We ran PET-MAD-S 1.6+D3(BJ) (machine-learned potential) on Al$_{2}$NP [No. 160] and found that its B$_{0}$ is 124 GPa. We ran DFT-r2SCAN on rocksalt TiC [No. 225] and found that its B$_{0}$ is 263 GPa. Experiment gives it a bulk modulus of 242 GPa (NaCl structure, from elastic constants). We ran DFT-PBEsol on BeHg$_{3}$S$_{4}$ [No. 215] and found that its B$_{0}$ is 68 GPa. When LiAlTe$_{2}$ [No. 122] is calculated with DFT-PBEsol, the B$_{0}$ is 30 GPa. We ran DFT-PBEsol on HfZrTi$_{2}$N$_{4}$ [No. 123] and found that its B$_{0}$ is 281 GPa. We ran DFT-PBEsol on ZrTaCN [No. 156] and found that its B$_{0}$ is 293 GPa. We ran DFT-PBEsol on niningerite (MgS) (under 10 GPa) and found that its B$_{0}$ is 118 GPa. Experimentally, MgS (Fm-3m) at ambient pressure has a bulk modulus of 78.9 GPa. We ran DFT-PBEsol on wurtzite BP [No. 186] (under 16 GPa) and found that its B$_{0}$ is 228 GPa. Experimentally, BP (F-43m) at ambient pressure has a bulk modulus of 172 GPa. When TiVC$_{2}$ [No. 123] is calculated with PET-OMat-S (machine-learned potential), the B$_{0}$ is 280 GPa. When 1T-PdTe$_{2}$ (under 2 GPa) is calculated with DFT-PBEsol, the B$_{0}$ is 83 GPa. In the lab, PdTe2 (trigonal layered CdI2-type, P-3m1) shows a bulk modulus of 62.9 GPa (powder, 300 K, high-pressure XRD). We ran DFT-PBEsol on ordered Cd$_{0.5}$Zn$_{0.5}$S [No. 115] and found that its B$_{0}$ is 70 GPa. We ran DFT-PBEsol on Ag$_{2}$CuAl [No. 156] and found that its B$_{0}$ is 121 GPa. We ran PET-OMat-S (machine-learned potential) on ZrHfCN [No. 123] and found that its B$_{0}$ is 238 GPa. We ran DFT-PBEsol on CaMgGe$_{2}$O$_{6}$ [No. 148] and found that its B$_{0}$ is 113 GPa. When anti-CdCl2-type Cs$_{2}$O [No. 166] is calculated with DFT-PBEsol, the B$_{0}$ is 6 GPa. We ran PET-OMAD-S (machine-learned potential) on LiMgRhSn [No. 216] and found that its B$_{0}$ is 92 GPa. When LuRu$_{2}$Si$_{2}$ [No. 139] is calculated with PET-OMAD-S (machine-learned potential), the B$_{0}$ is 159 GPa. When HfNbAl$_{6}$ [No. 65] is calculated with PET-OMAD-S (machine-learned potential), the B$_{0}$ is 112 GPa. We ran PET-OMAD-S (machine-learned potential) on BaSr$_{2}$Hg$_{3}$ [No. 164] and found that its B$_{0}$ is 29 GPa. We ran DFT-PBE on NbVIr$_{6}$ [No. 225] and found that its B$_{0}$ is 319 GPa. When Mg$_{4}$AgAu$_{3}$Sb$_{4}$ [No. 215] is calculated with PET-OMAD-S (machine-learned potential), the B$_{0}$ is 68 GPa. We ran DFT-PBE on hexagonal diamond Si [No. 194] and found that its B$_{0}$ is 89 GPa. Experimentally, Si (Fd-3m) has a bulk modulus of 99 GPa (experimental reference value). When VB$_{2}$ [No. 191] (in the TaB$_{2}$ lattice) is calculated with DFT-PBEsol, the B$_{0}$ is 146 GPa. Experimentally, unstrained VB2 (P6/mmm) has a bulk modulus of 322 GPa. When rock-salt LaAs [Fm-3m] is calculated with DFT-PBEsol, the B$_{0}$ is 71 GPa. As measured, LaAs (Fm-3m) has a bulk modulus of 92 GPa. When L12 PdAu$_{3}$ [No. 221] is calculated with DFT-PBEsol, the B$_{0}$ is 181 GPa. We ran DFT-PBEsol on ordered Rb$_{0.5}$K$_{0.5}$Br [No. 123] and found that its B$_{0}$ is 15 GPa. When B1 KCl is calculated with DFT-PBE, the B$_{0}$ is 16 GPa. Experiment gives it a bulk modulus of 17.4 GPa (ultrasonic). We ran DFT-PBEsol on Li2PdO2 [Immm] (-0.75% uniaxial strain along [010]) and found that its B$_{0}$ is 101 GPa. When TaWGe$_{4}$ [No. 123] is calculated with PET-MAD-S 1.6 (machine-learned potential), the B$_{0}$ is 154 GPa. We ran DFT-PBEsol on Ta$_{3}$WC$_{2}$ [No. 156] and found that its B$_{0}$ is 286 GPa. We ran PET-OMat-S (machine-learned potential) on InVNAs [No. 160] and found that its B$_{0}$ is 40 GPa. When ordered K$_{2}$Se$_{0.25}$S$_{0.75}$ [No. 221] is calculated with DFT-PBEsol, the B$_{0}$ is 20 GPa.